Calculated properties

B3LYP predicts that Fe7C3 [Pnma] (remark: it relaxed far from the starting structure; perhaps far from converged in the k-mesh) has a rigidity modulus μ of the isotropic aggregate of 68.8 GPa, a Young's modulus (isotropic average) of 179 GPa, a Poisson's ratio of a randomly oriented polycrystal of 0.297, a c11 of 173 GPa, a c12 of 83.5 GPa and a c13 of 115 GPa.
r2SCANh gives alpha-manganese(II,III) oxide a rigidity modulus μ of the isotropic aggregate of 51.5 GPa, a Young's modulus (isotropic average) of 139 GPa, a Poisson's ratio of a randomly oriented polycrystal of 0.344, a c11 of 285 GPa, a c12 of 88.8 GPa and a c13 of 110 GPa.
r2SCAN0 gives CTGS (CTGS) a rigidity modulus μ of the isotropic aggregate of 44.0 GPa, a Young's modulus (isotropic average) of 117 GPa, a Poisson's ratio of a randomly oriented polycrystal of 0.334, a c11 of 168 GPa, a c12 of 80.2 GPa and a c13 of 83.6 GPa. Measurements on it find a C11 of 152 GPa (langasite type, single crystal, 298 K, resonance-antiresonance), a C12 of 75.2 GPa (impedance and pulse-echo) and a C13 of 85.5 GPa (impedance and pulse-echo).
GGA-PBE predicts that matlockite-type lead fluorobromide has a rigidity modulus μ of the isotropic aggregate of 8.36 GPa, a Young's modulus (isotropic average) of 20.8 GPa, a Poisson's ratio of a randomly oriented polycrystal of 0.243, a c11 of 60.0 GPa, a c12 of 24.3 GPa and a c13 of 11.0 GPa.